Q: What does PBE+D3(BJ) give for MgPb in P4/mmm (biaxial ε_∥ = +2.4%, (001) plane)?
A: The density of states within about 0.2 eV of the Fermi energy is 0.445 states/eV per atom, the ⟨v_F⟩ is 12.45 10⁵ m/s and the average in-plane stress (tensile positive) is -0.188 GPa.

Task: estimate the GGA-PBE result for Ti2V2Si3Pd in Pm (+2% uniaxial strain along [001]).
Answer: density of states within about 0.2 eV of the Fermi energy 0.755 states/eV per atom, elastic strain energy 1.984 meV atom⁻¹ and axial stress under uniaxial loading (tensile positive) 2.202 GPa

Task: estimate the GGA-PBEsol result for TiTaAl₆ in Cmmm (biaxial ε_∥ = -2%, (001) plane).
Answer: density of states within about 0.2 eV of the Fermi energy 0.298 states/eV per atom, elastic strain energy 13.66 meV atom⁻¹ and average in-plane stress (tensile positive) -7.214 GPa

Task: estimate the GGA-PBE result for Sr₂AgO₄ in I4/mmm (under uniaxial strain of +1.5% in the [100] direction) (remark: doubtful).
Answer: density of states within about 0.2 eV of the Fermi energy 0.192 states/eV per atom

Q: What does LDA give for Nb2Cr2CN in P4mm (-4.5% uniaxial strain along [100])?
A: The density of states within about 0.2 eV of the Fermi energy is 0.393 states/eV per atom, the elastic strain energy is 33.55 meV atom⁻¹ and the axial stress under uniaxial loading (tensile positive) is -22.47 GPa.

Q: What does GGA-PBE give for NaLaRu2O6 in Amm2 (+1% biaxial strain in the (001) plane)?
A: The density of states within about 0.2 eV of the Fermi energy is 0.541 states/eV per atom, the spin polarization ratio near the Fermi energy is -2.56 %, the largest local magnetic moment (spin contribution) is 0.458 μB, the elastic strain energy is 2.187 meV atom⁻¹ and the average in-plane stress (tensile positive) is 3.088 GPa.

Task: estimate the GGA-PBE result for NbAu in P4/nmm (fixed NbW cell).
Answer: density of states within about 0.2 eV of the Fermi energy 0.664 states/eV per atom

Q: What does PW91 give for VCuO₂ in P6₃/mmc (at a pressure of 3 GPa)?
A: The density of states within about 0.2 eV of the Fermi energy is 0.647 states/eV per atom, the spin polarization ratio near the Fermi energy is 99.75 % and the largest local magnetic moment (spin contribution) is 1.788 μB.

Q: What does BLYP give for Sr₂Ti₂P₂OF₂ in I4/mmm?
A: The density of states within about 0.2 eV of the Fermi energy is 0.455 states/eV per atom.

Task: estimate the BLYP result for ZrNbNi₂ in Pm.
Answer: density of states within about 0.2 eV of the Fermi energy 1.186 states/eV per atom and ⟨v_F⟩ 1.822 10⁵ m/s

Q: What does r²SCAN give for In (indium) in P6₃/mmc (remark: doubtful)?
A: The density of states within about 0.2 eV of the Fermi energy is 0.441 states/eV per atom and the ⟨v_F⟩ is 10.91 10⁵ m/s.

Task: estimate the r²SCAN result for Ag₂PdPbO₄ in I-4m2 (at a pressure of 1.5 GPa).
Answer: density of states within about 0.2 eV of the Fermi energy 0.408 states/eV per atom

Task: estimate the GGA-PBE result for Hg₂PF in R3m (at a pressure of 1.5 GPa).
Answer: density of states within about 0.2 eV of the Fermi energy 0.210 states/eV per atom

Task: estimate the GGA-PBE result for PdAu in R-3m (biaxial ε_∥ = -0.5%, (0001) plane).
Answer: density of states within about 0.2 eV of the Fermi energy 0.632 states/eV per atom and ⟨v_F⟩ 5.192 10⁵ m/s

Q: What does LDA give for NiAg in R-3m?
A: The density of states within about 0.2 eV of the Fermi energy is 0.978 states/eV per atom, the ⟨v_F⟩ is 3.171 10⁵ m/s, the spin polarization ratio near the Fermi energy is -26.36 %, the Hill shear modulus is 66.90 GPa, the VRH Young's modulus is 179.2 GPa and the elastic tensor component C11 is 306.2 GPa.

Q: What does GGA-PBEsol give for delta-Pd₂Al₃?
A: The density of states within about 0.2 eV of the Fermi energy is 0.233 states/eV per atom.

Q: What does AM05 give for LaTiO₂S in P4/mmm?
A: The density of states within about 0.2 eV of the Fermi energy is 0.367 states/eV per atom.

Task: estimate the revPBE result for Pd in Fm-3m.
Answer: density of states within about 0.2 eV of the Fermi energy 2.252 states/eV per atom, ⟨v_F⟩ 2.663 10⁵ m/s, Hill shear modulus 39.68 GPa, VRH Young's modulus 109.8 GPa, elastic tensor component C11 182.6 GPa and elastic tensor component C12 143.7 GPa
Experimentally, it has a shear modulus of 48 GPa (fcc, 293 K), a Young's modulus of 123 GPa (polycrystal, conventional grain size), a C11 of 227 GPa (fcc, 300 K) and a C12 of 176.1 GPa (0 K, low-temperature limit).

Q: What does BLYP give for L12 AgAu₃ in Pm-3m (biaxial ε_∥ = +0.5%, (001) plane)?
A: The density of states within about 0.2 eV of the Fermi energy is 0.300 states/eV per atom, the ⟨v_F⟩ is 10.33 10⁵ m/s, the elastic strain energy is 0.269 meV atom⁻¹ and the average in-plane stress (tensile positive) is 0.374 GPa.

Q: What does GGA-PBEsol give for ScCd₃C in Pm-3m?
A: The density of states within about 0.2 eV of the Fermi energy is 0.437 states/eV per atom.

Task: estimate the LDA result for GeIn₂S₂Te₂ in I-4m2 (remark: doubtful).
Answer: density of states within about 0.2 eV of the Fermi energy 0.315 states/eV per atom

Task: estimate the GGA-PBEsol result for Hf₅TaC₄ in P-3m1 (remark: doubtful: the k-mesh, or the interpolation on it, may be too coarse).
Answer: density of states within about 0.2 eV of the Fermi energy 0.362 states/eV per atom

Task: estimate the GGA-PBE result for TiMoCoAu in P4mm (biaxial ε_∥ = -0.8%, (001) plane).
Answer: density of states within about 0.2 eV of the Fermi energy 0.993 states/eV per atom, ⟨v_F⟩ 2.700 10⁵ m/s, elastic strain energy 1.601 meV atom⁻¹ and average in-plane stress (tensile positive) -1.945 GPa

Task: estimate the r²SCAN result for Ba₂NbRuO₆ in Fm-3m.
Answer: density of states within about 0.2 eV of the Fermi energy 0.321 states/eV per atom, spin polarization ratio near the Fermi energy -99.90 % and largest local magnetic moment (spin contribution) 0.818 μB

Task: estimate the LDA result for Sr₂ZrRuO₆ in I4/m (biaxial ε_∥ = +4.5%, (001) plane).
Answer: density of states within about 0.2 eV of the Fermi energy 0.340 states/eV per atom, spin polarization ratio near the Fermi energy -55.72 % and largest local magnetic moment (spin contribution) 1.297 μB

Q: What does rSCAN give for CoFe in Pm-3m (under uniaxial strain of +3% in the [111] direction)?
A: The density of states within about 0.2 eV of the Fermi energy is 0.267 states/eV per atom, the spin polarization ratio near the Fermi energy is -0.03 % and the largest local magnetic moment (spin contribution) is 3.178 μB.
Measurements on unstrained CoFe (ordered CsCl type, Pm-3m) find an ordered moment of 3.05 μB (for Fe, approximate).

Q: What does GGA-PBEsol give for V₂FeAu in P4/mmm (at a pressure of 4 GPa)?
A: The density of states within about 0.2 eV of the Fermi energy is 1.375 states/eV per atom, the ⟨v_F⟩ is 2.491 10⁵ m/s, the spin polarization ratio near the Fermi energy is 12.88 % and the largest local magnetic moment (spin contribution) is 1.052 μB.

Q: What does r²SCAN give for CoAg in P-6m2?
A: The density of states within about 0.2 eV of the Fermi energy is 0.482 states/eV per atom, the ⟨v_F⟩ is 5.656 10⁵ m/s, the spin polarization ratio near the Fermi energy is -46.92 % and the largest local magnetic moment (spin contribution) is 1.999 μB.

Q: What does GGA-PBE give for SnZrMoSe6 in P3m1?
A: The density of states within about 0.2 eV of the Fermi energy is 0.263 states/eV per atom.

Q: What does r²SCAN give for Ag₂Au₂PF in P4mm (at a pressure of 10 GPa)?
A: The density of states within about 0.2 eV of the Fermi energy is 0.348 states/eV per atom.

Task: estimate the GGA-PBE result for MoPt2-type VPt2 in Immm (+1.2% biaxial strain in the (100) plane).
Answer: density of states within about 0.2 eV of the Fermi energy 0.716 states/eV per atom, ⟨v_F⟩ 4.547 10⁵ m/s, elastic strain energy 6.373 meV atom⁻¹ and average in-plane stress (tensile positive) 5.716 GPa

Task: estimate the PBE+D3(BJ) result for CuSbCl₂I₂ in P3m1.
Answer: density of states within about 0.2 eV of the Fermi energy 0.657 states/eV per atom